Computed values

formula, symmetry, system, method, remark, result, experiment
trigonal CdZn2Te3 (cadmium zinc telluride), P3m1, -, LDA, -, density 5.968 g/cm³; mean distance to the nearest neighbour 2.628 Å; lattice constant a 4.336 Å; lattice constant c 10.70 Å; mean distance from the Te site to its 4 nearest neighbours 2.664 Å, -
trigonal lithium calcium silicate (Li2CaSiO4), P3_121, uniaxially strained by -1.2% along [0001], GGA-PBEsol, -, mean electron effective mass 0.61 electron masses, -
hexagonal diamond silicon, P6_3/mmc, uniaxially strained by +2.4% along [1-100], HSE06@PBE, -, theoretical smallest direct gap 1.327 eV, "unstrained Si (phase not stated): smallest direct gap 3.4 eV (4.2 K, at the Γ point)"
hexagonal ordered NbSe1.5Te0.5, P-6m2, "15% unlike-species pairs, P3m1 ordering", PBE+D3(BJ), -, volume 21.4 Å³ per atom, -
rhombohedral ordered Ga0.5Al0.5P, R3m, shear strain of +3.6% between the [0001] and [1-100] directions, GGA-PBEsol, -, mean distance to the nearest neighbour 2.292 Å; shortest distance from Al to its first shell of neighbours 2.371 Å; longest distance from Al to its first shell of neighbours 2.508 Å, -
TaNb3Co8, R3m, -0.8% uniaxial strain along [0001], GGA-PBE, -, mean transverse strain 0.207 %, -
Pb2ZrTiO6, Amm2, -1.5% biaxial strain in the (001) plane, PBE+U, -, mean electron effective mass 0.34 electron masses, -
orthorhombic YScAlN3 (yttrium scandium aluminum nitride), Imm2, -, GGA-PBEsol, -, longest distance from N to its first shell of neighbours 2.361 Å, -
cubic InB3As4, P-43m, -, r²SCAN, without LO-TO splitting, highest zone-center phonon frequency 601 cm⁻¹, -
orthorhombic PdAg5Sn2 intermetallic, Pmm2, -, LDA, doubtful: it includes the strain energy of another functional's geometry, formation energy -0.07 eV per atom, -
trigonal cobalt chloride (CoCl2), P-3m1, -, HSE, -, largest spin moment on one atom 2.668 μB, "CoCl2 (R-3m): ordered moment 3 μB (for Co, neutron diffraction)"
wurtzite magnesium oxide, -, fixed ZnO cell, PW91, -, hole mass (harmonic mean over directions) 1.020 m_e, -
Rb3SbSe4, I-42m, -, GGA-PBE, -, volume 48.6 Å³ per atom, -
tetragonal ordered Mg0.2Cd0.8S, I-4m2, -, PET-OMat-S (machine-learned potential), without LO-TO splitting, highest zone-center phonon frequency 345 cm⁻¹, -
C15 HfZn2, Fd-3m, -, GGA-PBEsol, -, formation energy -0.24 eV per atom, -
cubic perovskite rubidium germanium iodide, -, -, TPSS, -, theoretical smallest direct gap 0.612 eV, -
orthorhombic KTiOSe, Pmm2, ε_biax = -1.5% in the (100) plane, SCAN, -, largest spin moment on one atom 0.885 μB, -
hexagonal BeMnN2 (beryllium manganese nitride), P6_3/mmc, -, MACE-MPA-0 (machine-learned potential), -, lowest optical phonon at the zone centre (negative if imaginary) -220.7 cm⁻¹, -
V2NbMoO8, Cmmm, "+1.6% uniaxial strain along [001], other dimensions held", PET-OMat-S (machine-learned potential), doubtful: it relaxed to a cell whose proportions differ from the given one's by over 8%, "energy relative to the unstrained cell 5.982 meV/atom; uniaxial stress, positive in tension 6.848 GPa", -
rhombohedral Mn3SnN (manganese tin nitride), R-3m, under 8 GPa pressure, GGA-PBE, -, change in volume -9.185 %, -
MnNiF4, Cmmm, -, PET-OMat-S (machine-learned potential), -, bulk modulus 94 GPa, -
anatase TiO2, I41/amd, -2% biaxial strain in the (001) plane, GGA-PBEsol, -, static dielectric constant 36.2, "unstrained TiO2 (anatase, I41/amd): static permittivity 31"
PdBi, P63/mmc, -, r²SCAN, -, lowest optical phonon at the zone centre (negative if imaginary) 88.00 cm⁻¹, -
SnGe3, P3m1, +4.5% shear strain between [1-100] and [11-20], PET-MAD-S 1.6 (machine-learned potential), -, energy relative to the unstrained cell 4.754 meV/atom; shear stress 1.361 GPa, -
monoclinic PbCdTe2 (lead cadmium telluride), C2/m, -, GGA-PBE, -, bulk modulus 46 GPa, -
Hf2ZrTiO8, P2, +1.6% uniaxial strain along [001], GGA-PBE, -, longest distance from O to its first shell of neighbours 2.184 Å; mean transverse strain -0.597 %, -
cubic Si5C3, P-43m, -, GGA-PBE, -, formation energy 0.17 eV per atom, -
orthorhombic Cd2ZnSTe2, Imm2, ε_biax = +1% in the (001) plane, LDA, -, lattice constant a 4.276 Å; lattice constant b 4.337 Å; lattice constant c 17.82 Å; density 5.804 g/cm³; mean distance to the nearest neighbour 2.566 Å; shortest distance from Cd to its first shell of neighbours 2.535 Å, -
Ga8Se7S, P3m1, "-3.6% biaxial strain in the (0001) plane, other dimensions held", PBE+D3(BJ), -, mean distance to the nearest neighbour 2.418 Å; shortest distance from Ga to its first shell of neighbours 2.347 Å; longest distance from Ga to its first shell of neighbours 2.432 Å, -
orthorhombic RuPd2Pt3Si3 (ruthenium palladium platinum silicide), Amm2, -, r²SCAN, -, density 12.55 g/cm³; mean distance to the nearest neighbour 2.424 Å; lattice constant a 3.710 Å; lattice constant b 10.37 Å; lattice constant c 6.768 Å; mean distance from the Pt site to its 12 nearest neighbours 2.753 Å, -
rhombohedral Sr4ZrO6 (strontium zirconium oxide), R-3c, -, GGA-PBE, doubtful: it includes the strain energy of another functional's geometry, formation energy -2.90 eV per atom, -
In2PAs, Pmn21, -, LDA, -, volume 25.8 Å³ per atom, -